First-principles data

## Ti<sub>4</sub>O<sub>5</sub> (space group I4/m)
HSE12s results
calculated electronic band gap: 0.0 eV

## tungsten (W) (space group Fd-3m), ε<sub>biax</sub> = +1.5% in the (001) plane
WC results
calculated electronic band gap: 0.0 eV
measured: unstrained W (Im-3m): band gap = 0 eV (a metal, no gap)

## Fr<sub>2</sub>NiF<sub>6</sub> (space group Fm-3m), ε<sub>biax</sub> = +1.5% in the (001) plane
DFT-PBEsol results
calculated electronic band gap: 1.6 eV

## cesium hexachlorotantalate(V) (CsTaCl<sub>6</sub>) (space group R-3)
hybrid DFT (HSE06) results
calculated electronic band gap: 3.5 eV

## YNi<sub>4</sub>B (space group P6/mmm), under an applied pressure of 7.5 GPa
DFT (r2SCAN) results
calculated electronic band gap: 0.0 eV
measured: YNi4B (P6/mmm) at ambient pressure: band gap = 0 eV (a metal, no gap)

## Ba2TlSbO6 (space group Fm-3m), -4.5% biaxial strain in the (001) plane
LDA (VWN) results
calculated electronic band gap: 0.3 eV

## AuP₂Zr (space group P4/nmm), at the lattice parameters of CuZrP₂
SCAN results
calculated electronic band gap: 0.0 eV

## CaSr<sub>3</sub>Pd (space group I4mm), in the BaSr<sub>3</sub>Pd lattice
hybrid DFT (HSE06) results
calculated electronic band gap: 0.0 eV

## VAg<sub>3</sub> (space group I4/mmm)
PBEsol+DMFT results
remark: not the ground state
calculated electronic band gap: 0.0 eV

## SrPbSnO<sub>4</sub> (space group Cmcm), in the SrCaSnO<sub>4</sub> lattice
hybrid DFT (HSE06) results
calculated electronic band gap: 4.0 eV

## Mo<sub>5</sub>Rh<sub>3</sub>Ni<sub>2</sub> (space group Cm), under an applied pressure of 10 GPa
hybrid DFT (HSE06) results
calculated electronic band gap: 0.0 eV

## Pb<sub>2</sub>TiO<sub>4</sub> (space group I4/mmm), under an applied pressure of 6 GPa
TM results
calculated electronic band gap: 1.3 eV

## carbon dioxide phase III, under an applied pressure of 2 GPa
HSE06+D3 results
calculated electronic band gap: 8.5 eV

## Hf<sub>2</sub>SnSe<sub>6</sub> (space group C2/m)
rev-vdW-DF2 results
calculated electronic band gap: 0.2 eV

## ZrVSi2O7 (space group C2), spins alternating (110) planes
hybrid DFT (HSE06) results
calculated electronic band gap: 3.0 eV

## CoMnNi4 (space group Pm), on the lattice of CoPtNi4
hybrid DFT (HSE06) results
calculated electronic band gap: 0.0 eV